hafnium silicate (F-43m) / GGA-PBE / volume: 23.8 Å³/atom [experiment: HfSiO4 (I41/amd): volume = 10.73 Å³/atom (diffraction)]
MgB2CGe (Pmn21) / GGA-PBEsol / volume: 12.5 Å³/atom
Ag2CuSn (Pmm2) / DFT-LDA / volume: 16.2 Å³/atom
In3As2Sb (P3m1) / PET-OMat-S (machine-learned potential) / volume: 31.9 Å³/atom
RbAlSiO4 (P63), under uniaxial strain of +1.5% in the [11-20] direction / GGA-PBE / volume: 15.8 Å³/atom
HfSn3S2Se6 (P3m1) / DFT-LDA / volume: 23.9 Å³/atom
EuZnAlP2 (P2/m) / SevenNet-l3i5 (machine-learned potential) (remark: doubtful: it relaxed to a cell whose proportions differ from the given one's by over 8%) / volume: 20.3 Å³/atom
rock-salt ScS (Fm-3m) / GGA-PBE / volume: 17.8 Å³/atom [experiment: volume = 17.23 Å³/atom (diffraction)]
Ni3Al4 (Cm) / GGA-PBE / volume: 13.3 Å³/atom
Ru3Co2Ni (P-3m1) / GGA-PBE / volume: 12.5 Å³/atom
HfVO4 (Pc) / SevenNet-0 (machine-learned potential) / volume: 11.6 Å³/atom
Hf2Zr3N5 (R-3m), -1.2% uniaxial strain along [1-100] / GGA-PBEsol / volume: 11.6 Å³/atom
ordered Na0.5Li0.5BaBi (P-62m) / PBE+D3(BJ) / volume: 34.3 Å³/atom
TiTaGe2 (Cmmm), P = 5 GPa / PET-OMAD-S (machine-learned potential) / volume: 15.5 Å³/atom
Ir5CoAl6 (Cmmm), -2% uniaxial strain along [100] / PET-OMat-S (machine-learned potential) / volume: 13.3 Å³/atom
Pb3Ge5 (P3m1) / PET-MAD-S 1.6 (machine-learned potential) / volume: 28.9 Å³/atom
In2BSb3 (P-3m1), biaxially strained by -2% in the (11-20) plane / r²SCAN / volume: 23.6 Å³/atom
RuNiSi2 (P21) / DFT-LDA / volume: 11.8 Å³/atom
LuBiAl2O6 (R3), -2.4% biaxial strain in the (0001) plane / SevenNet-0 (machine-learned potential) / volume: 10.4 Å³/atom
Cs2LiFeF6 (P-3m1) / PBE+U / volume: 18.0 Å³/atom
cubic perovskite bismuth ferrite / GGA-PBE / volume: 11.5 Å³/atom [experiment: BiFeO3 (R3c): volume = 12.47 Å³/atom (295 K, diffraction)]
Pb4Nb2O9 (P-3m1), P = 8 GPa / GGA-PBE / volume: 15.1 Å³/atom
ordered Ta0.25Nb0.75N (Imm2), biaxially strained by -1.2% in the (001) plane / GGA-PBEsol / volume: 10.3 Å³/atom
ordered Mg0.25Zn0.75S0.75Se0.25 (R3m) / GGA-PBEsol / volume: 20.8 Å³/atom